Simulation summary

Ti4VCN4 [R3m], -0.75% (0001) biaxial strain by DFT-PBE => mean atomic volume 9.4 Å3/atom
LuNaSSe [I4_1md] by DFT-PBE => mean atomic volume 23.1 Å3/atom
RuNi [P3m1] by DFT-PBE => mean atomic volume 12.5 Å3/atom
CeRu2Si2 [I4/mmm], -1% uniaxial strain along [100] by PET-OMat-S (machine-learned potential) => mean atomic volume 17.1 Å3/atom [experiment: unstrained CeRu2Si2 (I4/mmm): volume = 17.15 Å³/atom (diffraction)]
W2MoSi6 [C222], +0.5% biaxial strain in the (100) plane by DFT-PBEsol => mean atomic volume 13.4 Å3/atom
TaNbN2 [Pmm2], Pmm2 order with 33% unlike pairs by DFT-PBE => mean atomic volume 10.9 Å3/atom
GaAlP2 [P-4m2], -0.5% (001) biaxial strain by DFT-PBE => mean atomic volume 20.7 Å3/atom
LaB6 [Pm-3m], -1.5% (001) biaxial strain by DFT-PBEsol => mean atomic volume 9.8 Å3/atom [experiment: unstrained LaB6 (Pm-3m): volume = 10.26 Å³/atom (diffraction)]
L21 AuAgZn2 by PBE+D3(BJ) => mean atomic volume 15.3 Å3/atom [experiment: volume = 15.60 Å³/atom (diffraction)]
ZrAl3-type Pd3Tl, +1% (110) biaxial strain by MS2 => mean atomic volume 16.3 Å3/atom
Ga5AlN6 [Cm], -1.2% uniaxial strain parallel to [010] by SevenNet-l3i5 (machine-learned potential) => mean atomic volume 11.5 Å3/atom
CoAl [P2_13] by DFT (LDA) => mean atomic volume 11.4 Å3/atom